Calculations on HgBa2Ca2Zn3O8 (P4/mmm, No. 123) with DFT (PBEsol) yield an average volume per atom of 15 Å³ per atom. Calculations on Na3SbTe4 (Pm-3m) (on the lattice of Ag3SbTe4) with revPBE (remark: doubtful) yield a D(E) averaged from about 0.2 eV below to about 0.2 eV above EF of 0.649 states/eV per atom. With PET-OMAD-S (machine-learned potential), we obtain for In4P2AsSb (Cm, No. 8) a compression modulus of 54 GPa. Calculations on Fe3Co2Mn (P-3m1, No. 164) with DFT (PBEsol) yield an average volume per atom of 11 Å³ per atom. Calculations on Ge3S2Se (I4/mmm) with PET-MAD-S 1.6 (machine-learned potential) yield a formation energy of -0.2 eV per atom. With SevenNet-0 (machine-learned potential), we obtain for CuInO2 (P4mm) (at 1.5 GPa) (remark: doubtful) an average volume per atom of 12 Å³ per atom. Experimentally, CuInO2 (R-3m) at ambient pressure has a volume of 13.60 Å³/atom (diffraction). Calculations on PbSi6C5Ge2 (R3m, No. 160) with r2SCAN+rVV10 yield a D(E) averaged from about 0.4 eV below to about 0.4 eV above EF of 0.126 states/eV per atom. With DFT (PBE), we obtain for GeSiN2O (P2_1, No. 4) (biaxial ε∥ = +1.5%, (100) plane) an average volume per atom of 13 Å³ per atom. Calculations on CrWN2 (Pmm2, No. 25) (under uniaxial strain of +2% in the [010] direction) with revPBE yield a D(E) averaged from about 0.2 eV below to about 0.2 eV above EF of 0.648 states/eV per atom and a Fermi velocity averaged over the Fermi surface of 3.313 10⁵ m/s. With DFT (PBE), we obtain for CaMgH4 (P4/mmm, No. 123) an average volume per atom of 11 Å³ per atom. Calculations on w-BN (P63mc) (+2% uniaxial strain along [0001]) with DFT (PBEsol) (remark: without LO-TO splitting) yield a maximum zone-center phonon frequency (no LO-TO splitting) of 1102 cm-1. In experiments on unstrained BN (hexagonal, P63/mmc), the highest zone-centre phonon is 1370 cm⁻¹ (Lorentz oscillator parameters from literature infrared data). With DFT (LDA), we obtain for monoclinic HfO2 (P2_1/c, No. 14) an average volume per atom of 11 Å³ per atom. In the lab, it shows a volume of 11.53 Å³/atom (diffraction). Calculations on Mg3Zn4O7 (R3m, No. 160) (ordering with R3m symmetry, 29% of pairs unlike) with MACE-MPA-0 (machine-learned potential) yield a stiffness matrix element C44 of 38.19 GPa. Calculations on Ge3N2O3 (Cmc21) with DFT (PBEsol) yield a unit-cell parameter a of 3.558 angstrom, a cell parameter along the b axis of 9.806 angstrom, a cell length c of 9.961 angstrom, a mass density of 5.617 g/cm3 and a mean NN distance of 1.867 angstrom. Calculations on SrCaPI (Pmm2) (at 3 GPa) with rSCAN yield a calculated minimum direct band gap of 1.501 eV. Calculations on Ti4NbN5 (I4/m) (-3% biaxial strain in the (001) plane) with DFT (PBE) (remark: doubtful: the k-mesh, or the interpolation on it, may be too coarse) yield a D(E) averaged from about 0.2 eV below to about 0.2 eV above EF of 0.380 states/eV per atom.